Simulation summary

Formula & Symmetry & measured & Theory & Cell volume per atom [Å3/atom] \\
\hline
ZnAl2P4 & Pna21 & - & r²SCAN & 20 \\
Sn7S8 & Fm-3m & - & r²SCAN+rVV10 & 25 \\
tetragonal Al1 Ge1 La1 Ru2 & I4mm & - & r²SCAN & 19 \\
rock-salt CsF & Fm-3m & volume = 27.11 Å³/atom (diffraction) & r²SCAN+rVV10 & 26 \\